Calculated properties

| crystal | space group | case | experiment | theory | remark | result |
|---|---|---|---|---|---|---|
| Ti3Sr2BaO9 | P-3m1 | - | - | PBEsol | doubtful | harmonic average of the effective mass of holes over crystal directions 1.125 m_e |
| TiTa3Se8 | - | 2D slab | - | PBE | - | work function 4.9 eV |
| hcp vanadium metal | - | - | V (Im-3m): volume 13.86 Å³/atom (diffraction) | MACE-MPA-0 (machine-learned potential) | - | atomic volume 14 A^3/atom |
| ordered AlP0.6As0.4 | R3m | - | - | PET-OMAD-S (machine-learned potential) | - | Voigt–Reuss–Hill shear modulus 39.47 GPa; VRH Young's modulus 101.1 GPa; elastic stiffness constant C11 138.1 GPa; elastic stiffness constant C12 51.59 GPa; elastic stiffness constant C13 41.82 GPa; elastic stiffness constant C33 146.1 GPa |
| CdY2Se4 | Fd-3m | - | - | TASK | - | calculated electronic band gap 1.7 eV |
| AlPtTa6 | Pm-3 | - | - | PBE | doubtful | average DOS within approximately ±0.2 eV of the Fermi level 1.180 states/eV per atom |
| Hg5CdS6 | P1 | - | - | PBEsol | - | ΔE_f -0.2 eV per atom |
| TaInN2O | C2/m | - | - | PBEsol | - | CBM effective mass 0.45 m_e |
| Nb3Zr3C2N4 | P4mm | - | - | PET-MAD-S 1.6 (machine-learned potential) | without LO-TO splitting | highest Γ-point phonon frequency 607 cm⁻¹ |
| TaSrP2Cl | Ima2 | - | - | PBEsol | - | average DOS within approximately ±0.2 eV of the Fermi level 0.185 states/eV per atom |
| ordered ZnSn0.5Si0.25Ge0.25N2 | P1 | -3% (001) biaxial strain | - | PBE0@PBE | - | calculated electronic band gap 3.2 eV |
| wurtzite aluminum monophosphide | - | pressure: 1 GPa | - | PBEsol | without LO-TO splitting | highest Γ-point phonon frequency 439 cm⁻¹ |
| WReS2Se2 | P-6m2 | - | - | PBE+D3(BJ) | - | magnetization M 0.1 μ_B/atom |
| AuI (aurous iodide) | P42/ncm | +3% (001) biaxial strain | unstrained AuI (P42/ncm): volume 32.48 Å³/atom (diffraction) | LDA | - | atomic volume 30 A^3/atom |
| Ti2ZrBa3O9 | P4mm | under uniaxial strain of -1.2% in the [100] direction | - | PBEsol | - | atomic volume 13 A^3/atom |
| PbGa2SrO6 | R-3 | pressure: 3 GPa | - | PBEsol | doubtful | harmonic average of the effective mass of holes over crystal directions 2.346 m_e |
| Al2Ga | P-3m1 | - | - | LDA | - | lowest zone-centre optic mode frequency (negative when imaginary) 60.41 cm⁻¹ |
| Pd6ScNaO8 | Pm-3 | - | - | SevenNet-l3i5 (machine-learned potential) | - | ΔE_f -1.0 eV per atom |
| SnPbSSe | Pmm2 | - | - | PBE | without LO-TO splitting | highest Γ-point phonon frequency 150 cm⁻¹ |
| Ni (nickel) | Fm-3m | - | C12 147.3 GPa (single crystal, 293 K, adiabatic), C44 124.7 GPa (single crystal, 293 K, adiabatic), ordered moment 0.62 μB (for Ni, neutron scattering), Poisson's ratio 0.31 (fcc, 298 K), longitudinal speed of sound 5.6 km/s (approximate), transverse speed of sound 3080 m/s (fcc) | optB86b-vdW | - | elastic stiffness constant C12 170.3 GPa; elastic stiffness constant C44 133.8 GPa; max. atomic spin moment m_s 0.644 μB; Voigt-Reuss-Hill Poisson ratio ν_VRH 0.301; isotropic aggregate V_P 6.072 km s⁻¹; polycrystalline transverse sound velocity 3.242 km s⁻¹ |
| AlTaO4 | Cmc21 | +0.75% biaxial strain in the (001) plane | - | PET-OMat-S (machine-learned potential) | - | E(ε) − E(0) 1.202 meV per atom; average in-plane normal stress (+ tensile, − compressive) 2.152 GPa |
| delafossite CoPdO2 | - | - | - | r2SCAN | doubtful | average DOS within approximately ±0.2 eV of the Fermi level 0.144 states/eV per atom |
| Hf8C5 | R-3m | -1% (0001) biaxial strain | - | SevenNet-0 (machine-learned potential) | - | atomic volume 15 A^3/atom |
| PtWS4 | R3m | - | - | PBE | doubtful: it includes the strain energy of another functional's geometry | ΔE_f -0.3 eV per atom |